Calculated properties

| compound | space group | system | experimental value | theory | remark | result |
|---|---|---|---|---|---|---|
| tetragonal RbCuMnN2 | P-4m2 | at 6 GPa | - | PBEsol | - | magnetic moment 0.57 Bohr magnetons per atom |
| orthorhombic Hf2ZrNb2N5 | Immm | - | - | SevenNet-0 (machine-learned potential) | - | volume per atom 11.7 A^3/atom |
| HfZr2CN2 | Imm2 | +3.6% shear strain between [010] and [100] | - | PBEsol | - | DOS near E_F (about ±0.2 eV) 0.279 states/eV per atom; ΔE vs. the undeformed cell 7.879 meV/atom; shearing stress 5.796 GPa |
| orthorhombic Ni6InBi | Pmm2 | - | - | BLYP | doubtful | DOS near E_F (about ±0.2 eV) 0.799 states/eV per atom |
| L11 PtAg | R-3m | - | - | PBE | - | mass density 15.34 g/cc; mean nearest-neighbour distance 2.809 Å; unit-cell edge length a 2.809 Å; cell length c 14.40 Å; ⟨d_NN⟩ (Pt site, 12-fold coordination) 2.853 Å |
| hexagonal Mg2Cu | P6_222 | +2% uniaxial strain along [1-100] | unstrained Mg2Cu (Fddd): volume = 18.22 Å³/atom (diffraction) | PBEsol | - | volume per atom 17.8 A^3/atom |
| NiCuO4 | Amm2 | - | - | r2SCAN+rVV10 | - | DOS near E_F (about ±0.2 eV) 0.514 states/eV per atom |
| hcp Ni | P63/mmc | -2.4% biaxial strain in the (11-20) plane | unstrained Ni (Fm-3m): saturation moment per atom = 0.6 μB (bulk value) | r2SCAN | - | magnetic moment 0.70 Bohr magnetons per atom |
| cubic LaAlO3 | Pm-3m | +0.8% biaxial strain in the (001) plane | - | PBEsol | - | effective mass of electrons 0.52 mₑ |
| tetragonal La3In4Ge | I4/mcm | -0.75% biaxial strain in the (110) plane | unstrained La3In4Ge (I4/mcm): a = 8.517, c = 11.902 Å (single crystal, single-crystal X-ray diffraction) | PBEsol | - | unit-cell edge length a 8.556 Å; cell length c 11.90 Å; mass density 7.231 g/cc; mean nearest-neighbour distance 3.006 Å; shortest center-to-vertex distance in the In coordination polyhedron 2.926 Å; maximum distance from In to its first-shell neighbors 3.550 Å |
| triclinic In3Al3P3Sb2As | P1 | - | - | PBE | - | volume per atom 26.7 A^3/atom |
| tetragonal AgAl3 | P4/mmm | on the lattice of CuAl3 | - | WC | - | DOS near E_F (about ±0.2 eV) 0.310 states/eV per atom; average Fermi velocity 10.86 10⁵ m/s |